{"formula": "La6BiSe12", "sg": "R-3", "xc": "PBEsol", "density of electronic states g(E) within roughly 0.4 eV on either side of the Fermi level [states/eV per atom]": 0.358}
{"formula": "beta-Mg2Si", "case": "+3% isotropic strain within the (110) plane", "xc": "SevenNet-0+D3(BJ) (machine-learned potential)", "volume per atom [Å³ per atom]": 21.3, "measured": "unstrained Mg2Si (Fm-3m): volume = 21.22 Å³/atom (diffraction)"}
{"formula": "rutile MoO2", "sg": "P42/mnm", "xc": "PBEsol", "volume per atom [Å³ per atom]": 11.2, "measured": "volume = 11.02 Å³/atom (diffraction)"}
{"formula": "L12 Ni3Sn", "sg": "Pm-3m", "case": "+0.8% uniaxial strain along [001]", "xc": "HSE06", "remark": "without LO-TO splitting", "highest optical phonon frequency at Γ [cm⁻¹]": 256}
{"formula": "Ge1 N4 O2 Si3", "sg": "#1", "xc": "PBEsol", "relative permittivity εr (electronic contribution, averaged over directions)": 3.578, "static refractive index n(0) averaged over directions": 1.892}
{"formula": "Al1 In4 P5", "sg": "#119", "xc": "PBEsol", "formation energy per atom [eV per atom]": -0.27}
{"formula": "Li2 Mg1 Te4 Th1", "sg": "#10", "xc": "CAM-B3LYP", "lowest Γ-point phonon frequency excluding acoustic modes (imaginary reported as negative) [cm⁻¹]": -86.71}
{"formula": "Ge5 S2 Sn1 Te4", "sg": "#8", "case": "ε_[100] = -2%, uniaxial", "xc": "PBEsol", "remark": "doubtful: the cells may differ in a second way, such as a distortion that only some of them made, so their differences needn't come from the stated change; without LO-TO splitting", "highest optical phonon frequency at Γ [cm⁻¹]": 210}
{"formula": "Ag1 Cu1 Ga2", "sg": "#119", "xc": "PET-OMat-S (machine-learned potential)", "lowest Γ-point phonon frequency excluding acoustic modes (imaginary reported as negative) [cm⁻¹]": 82.09}
{"formula": "Au1 Ni1 Sr1 Zn1", "sg": "#160", "xc": "SCAN+rVV10", "volume per atom [Å³ per atom]": 20.9}
{"formula": "Ca2TeH2", "sg": "I4/mmm", "xc": "PBEsol", "ΘD (elastic) [K]": 349.0}
{"formula": "Mg1 O3 Si1", "sg": "#155", "xc": "DD-RSH-CAM", "theoretical minimum vertical band gap [eV]": 9.398, "measured": "Mg1 O3 Si1 (enstatite, Pbca): band gap = 8.8 eV (300 K, normal-incidence specular reflectance)"}
{"formula": "As2 P1 S3 Sc6", "sg": "#12", "xc": "PBEsol", "polycrystalline longitudinal sound velocity [km s⁻¹]": 6.679, "vt (polycrystal) [km s⁻¹]": 3.923, "ΘD (elastic) [K]": 492.4}
{"formula": "Cd1 Mg1 S2", "sg": "#160", "case": "at 1.5 gigapascals", "xc": "r2SCAN", "lowest Γ-point phonon frequency excluding acoustic modes (imaginary reported as negative) [cm⁻¹]": 62.12, "average κL at room temperature [W/m-K]": 12.20, "κL perpendicular to c at room temperature [W/m-K]": 13.94, "c-axis phonon thermal conductivity κph at room temperature [W/m-K]": 8.715, "mean phonon thermal conductivity κph at room temperature, excluding phonon-isotope scattering [W/m-K]": 12.65}
{"formula": "C40 TaSi2", "xc": "MS-PBEl", "density of electronic states g(E) within roughly 0.2 eV on either side of the Fermi level [states/eV per atom]": 0.356}
{"formula": "Al1 Cd1 Ga1 S1 Se3", "sg": "#1", "xc": "PBEsol", "Voigt–Reuss–Hill shear modulus [GPa]": 20.51, "polycrystalline Young's modulus (Hill) [GPa]": 51.97, "ν (Hill average)": 0.267, "polycrystalline longitudinal sound velocity [km s⁻¹]": 3.736, "vt (polycrystal) [km s⁻¹]": 2.106}
{"formula": "Al2 As3 In3 Sb2", "sg": "#160", "xc": "HSE12s+SOC", "volume per atom [Å³ per atom]": 28.7}
{"formula": "NaSnBr3", "sg": "Cmc21", "xc": "rVV10", "volume per atom [Å³ per atom]": 32.1}
{"formula": "Ca1 O5 Zn4", "sg": "#139", "xc": "LDA", "theoretical minimum vertical band gap [eV]": 1.464}
{"formula": "InSbSeTe2", "sg": "C2/m", "case": "+3% uniaxial strain along [010]", "xc": "rVV10", "remark": "without LO-TO splitting", "highest optical phonon frequency at Γ [cm⁻¹]": 162}
{"formula": "Al1 F9 Sc2", "sg": "#164", "case": "-2.4% biaxial strain in (0001), no Poisson relaxation", "xc": "PBEsol", "lowest Γ-point phonon frequency excluding acoustic modes (imaginary reported as negative) [cm⁻¹]": -59.51, "relative permittivity εr (electronic contribution, averaged over directions)": 2.169, "static refractive index n(0) averaged over directions": 1.473, "signed birefringence (nε − nω)": 0.010}
{"formula": "Cd4 S2 Se1 Te1", "sg": "#82", "xc": "r2SCAN", "remark": "without LO-TO splitting", "highest optical phonon frequency at Γ [cm⁻¹]": 271}
{"formula": "Cd4 S1 Se4 Zn1", "sg": "#160", "xc": "r2SCAN", "theoretical minimum vertical band gap [eV]": 1.093}
{"formula": "Mo2 Nb1 V1", "sg": "#123", "xc": "PET-OMAD-S (machine-learned potential)", "formation energy per atom [eV per atom]": -0.07}
{"formula": "Ga5 In1 Si2 Sr4", "sg": "#44", "xc": "optB86b-vdW", "remark": "doubtful: it includes the strain energy of another functional's geometry", "formation energy per atom [eV per atom]": -0.48}
{"formula": "FeIn3", "sg": "P42/mnm", "xc": "PET-OMat-S (machine-learned potential)", "remark": "without LO-TO splitting", "highest optical phonon frequency at Γ [cm⁻¹]": 251}
{"formula": "NbCo3Al2", "sg": "P4/mmm", "xc": "r2SCAN", "lowest Γ-point phonon frequency excluding acoustic modes (imaginary reported as negative) [cm⁻¹]": 139.1}
{"formula": "Al4 Ir2 Rh1", "sg": "#166", "xc": "PBEsol", "C33 [GPa]": 289.4, "C44 [GPa]": 67.81, "ν (Hill average)": 0.312, "polycrystalline longitudinal sound velocity [km s⁻¹]": 5.561, "vt (polycrystal) [km s⁻¹]": 2.904, "ΘD (elastic) [K]": 395.0}
{"formula": "O8 Se3 Te1", "sg": "#40", "case": "uniaxial [010] strain of -3%, laterally clamped", "xc": "HSE06+D3(BJ)", "theoretical bandgap [eV]": 4.60}
{"formula": "Al1 Os3", "sg": "#225", "xc": "r2SCAN", "lowest Γ-point phonon frequency excluding acoustic modes (imaginary reported as negative) [cm⁻¹]": 163.8}
{"formula": "4H-GaSe", "case": "ε_[11-20] = -1%, uniaxial", "xc": "r2SCAN+D3(BJ)", "strain energy Es [meV/atom]": 0.748, "σ_uniaxial (tensile > 0) [GPa]": -0.987}
{"formula": "Br2 K1", "sg": "#12", "case": "+4.5% isotropic strain within the (100) plane", "xc": "PBEsol", "volume per atom [Å³ per atom]": 41.2}